{"formula": "NiO", "sg": "R-3m, no. 166", "case": "+3% (0001) biaxial strain", "xc": "DFT (PBE)", "lattice constant a [Å]": 3.062, "lattice constant c [Å]": 6.959, "density [g/cm³]": 6.587, "mean distance to the nearest neighbour [Å]": 2.114, "shortest distance from O to its first shell of neighbours [Å]": 2.114, "longest distance from O to its first shell of neighbours [Å]": 2.114, "measured": "unstrained NiO (NaCl type, rhombohedrally distorted, R-3m): a = 4.18 Å; unstrained NiO (trigonal, R-3m): density = 6.853 g/cm³ (300 K, X-ray density)"}
{"formula": "Sr5Fe2MoO10", "sg": "I4/mmm, no. 139", "xc": "PBE+U", "lattice constant a [Å]": 5.449, "lattice constant c [Å]": 18.13}
{"formula": "Hf3Zr2S3Se7", "sg": "P3m1, no. 156", "case": "-0.75% (0001) biaxial strain", "xc": "r2SCAN+D3(BJ)", "lattice constant a [Å]": 3.700, "lattice constant c [Å]": 30.58, "density [g/cm³]": 6.261, "mean distance to the nearest neighbour [Å]": 2.628, "shortest distance from Hf to its first shell of neighbours [Å]": 2.543, "longest distance from Hf to its first shell of neighbours [Å]": 2.669}
{"formula": "Sc5AlN6", "sg": "C2/m", "case": "+1% uniaxial strain along [100]", "xc": "DFT (PBE)", "lattice constant a [Å]": 10.04, "lattice constant b [Å]": 4.470, "lattice constant c [Å]": 6.294, "density [g/cm³]": 4.167, "mean distance to the nearest neighbour [Å]": 2.193, "shortest distance from Sc to its first shell of neighbours [Å]": 2.203}
{"formula": "Ge2Si3C3Sn2", "sg": "R3m, no. 160", "xc": "DFT-LDA", "lattice constant a [Å]": 3.224, "lattice constant c [Å]": 52.26, "density [g/cm³]": 5.325, "mean distance to the nearest neighbour [Å]": 2.127}
{"formula": "In2GaAlO6", "sg": "Cm, no. 8", "xc": "DFT (PBEsol)", "lattice constant a [Å]": 12.08, "lattice constant b [Å]": 3.169, "lattice constant c [Å]": 5.977, "density [g/cm³]": 6.175, "mean distance to the nearest neighbour [Å]": 1.927, "β of the conventional cell [°]": 96.86}
{"formula": "In2Ga2AsSb3", "sg": "Cm, no. 8", "case": "+1% (001) biaxial strain", "xc": "DFT (PBEsol)", "lattice constant a [Å]": 14.70, "lattice constant b [Å]": 4.429, "lattice constant c [Å]": 7.551, "density [g/cm³]": 5.559, "mean distance to the nearest neighbour [Å]": 2.607, "shortest distance from Ga to its first shell of neighbours [Å]": 2.478}
{"formula": "ScInO3", "sg": "R3c, no. 161", "case": "+1% (0001) biaxial strain", "xc": "DFT (PBEsol)", "lattice constant a [Å]": 5.455, "lattice constant c [Å]": 14.26, "density [g/cm³]": 5.632, "mean distance to the nearest neighbour [Å]": 2.081, "shortest distance from O to its first shell of neighbours [Å]": 2.067, "longest distance from O to its first shell of neighbours [Å]": 2.279}
{"formula": "Pb2TiSnO6", "sg": "P4mm, no. 99", "xc": "DFT-LDA", "lattice constant a [Å]": 5.578, "lattice constant c [Å]": 4.111, "density [g/cm³]": 8.788, "mean distance to the nearest neighbour [Å]": 2.036}
{"formula": "ZrNb3C4", "sg": "R-3m, no. 166", "xc": "DFT (PBE)", "lattice constant a [Å]": 3.206, "lattice constant c [Å]": 31.44, "density [g/cm³]": 7.439, "mean distance to the nearest neighbour [Å]": 2.259}
{"formula": "Ba2SnTiO6", "sg": "Pmm2", "case": "at 3 GPa", "xc": "DFT (PBE)", "lattice constant a [Å]": 4.073, "lattice constant b [Å]": 8.096, "lattice constant c [Å]": 4.133, "density [g/cm³]": 6.545, "mean distance to the nearest neighbour [Å]": 2.138, "mean distance from the Sn site to its 6 nearest neighbours [Å]": 2.067}
{"formula": "TiVS2Se2", "case": "two-dimensional crystal", "xc": "DFT (PBEsol)", "lattice constant a [Å]": 3.287, "lattice constant b [Å]": 5.705, "mean distance to the nearest neighbour [Å]": 2.395, "height between the outermost atoms [Å]": 3.211}
{"formula": "TiVSi2", "sg": "Immm", "case": "+2% uniaxial strain along [001]", "xc": "DFT (PBEsol)", "lattice constant a [Å]": 3.384, "lattice constant b [Å]": 4.183, "lattice constant c [Å]": 7.586, "density [g/cm³]": 4.793, "mean distance to the nearest neighbour [Å]": 2.534, "shortest distance from Ti to its first shell of neighbours [Å]": 2.557}
{"formula": "Sr2GaTaO6", "sg": "I4/m, no. 87", "case": "-0.5% (001) biaxial strain", "xc": "DFT (PBE)", "lattice constant a [Å]": 5.591, "lattice constant c [Å]": 8.063, "density [g/cm³]": 6.877, "mean distance to the nearest neighbour [Å]": 2.124, "shortest distance from O to its first shell of neighbours [Å]": 1.993, "longest distance from O to its first shell of neighbours [Å]": 2.030, "measured": "unstrained Sr2GaTaO6 (I4/m): a = 5.577 Å (X-ray powder diffraction)"}
{"formula": "Y6FeCo3Ni14", "sg": "R3m, no. 160", "xc": "DFT (PBE)", "lattice constant a [Å]": 4.970, "lattice constant c [Å]": 48.63}
{"formula": "AlB2N3", "sg": "P3m1, no. 156", "xc": "rVV10", "lattice constant a [Å]": 2.631, "lattice constant c [Å]": 18.12, "density [g/cm³]": 2.771, "mean distance to the nearest neighbour [Å]": 1.626}
{"formula": "FeCoPtNi", "sg": "Pm, no. 6", "case": "uniaxial strain ∥ [100]: -2.25%", "xc": "DFT (PBEsol)", "lattice constant a [Å]": 6.837, "lattice constant b [Å]": 2.635, "lattice constant c [Å]": 8.628, "density [g/cm³]": 12.87, "mean distance to the nearest neighbour [Å]": 2.469, "shortest distance from Co to its first shell of neighbours [Å]": 2.434}
{"formula": "NaLi2CuTiSe4", "sg": "P-42m, no. 111", "case": "-3% (001) biaxial strain", "xc": "DFT (PBE)", "lattice constant a [Å]": 6.102, "lattice constant c [Å]": 5.859, "density [g/cm³]": 3.533, "mean distance to the nearest neighbour [Å]": 2.489, "shortest distance from Li to its first shell of neighbours [Å]": 2.578, "longest distance from Li to its first shell of neighbours [Å]": 2.578}
{"formula": "Tm2Ru3Fe12Co2", "sg": "R-3m, no. 166", "xc": "DFT (PBE)", "lattice constant a [Å]": 8.445, "lattice constant c [Å]": 12.51}
{"formula": "Co4Pd8PbSb3", "sg": "Pmm2", "xc": "DFT (PBE)", "lattice constant a [Å]": 5.741, "lattice constant b [Å]": 9.104, "lattice constant c [Å]": 4.876}
{"formula": "antiperovskite Mn3GaC", "sg": "Pm-3m, no. 221", "case": "spin polarisation off", "xc": "DFT (PBEsol)", "lattice constant a [Å]": 3.738, "density [g/cm³]": 7.837, "mean distance to the nearest neighbour [Å]": 2.024, "measured": "Mn3GaC (Pm-3m): a = 3.891 Å (polycrystal, X-ray diffraction)"}
{"formula": "InGa4P2Sb3", "sg": "R3m, no. 160", "case": "-1.5% (0001) biaxial strain", "xc": "DFT (PBEsol)", "lattice constant a [Å]": 4.134, "lattice constant c [Å]": 51.81, "density [g/cm³]": 5.333, "mean distance to the nearest neighbour [Å]": 2.474, "shortest distance from In to its first shell of neighbours [Å]": 2.539, "longest distance from In to its first shell of neighbours [Å]": 2.816}
{"formula": "beta-TeVO4", "sg": "P21/c", "xc": "PBE+U", "lattice constant a [Å]": 5.141, "lattice constant b [Å]": 5.044, "lattice constant c [Å]": 12.80, "β of the conventional cell [°]": 106.4, "measured": "a = 4.379, b = 13.502, c = 5.446 Å (beta, monoclinic zigzag chain, single crystal, P21/c setting, crystal structure determination, on the paper's own axes)"}
{"formula": "Ga6AlAs6Sb", "sg": "Cm, no. 8", "case": "-1.6% (001) biaxial strain", "xc": "DFT (PBEsol)", "lattice constant a [Å]": 13.26, "lattice constant b [Å]": 4.006, "lattice constant c [Å]": 12.36, "density [g/cm³]": 5.169, "mean distance to the nearest neighbour [Å]": 2.457, "shortest distance from Ga to its first shell of neighbours [Å]": 2.434}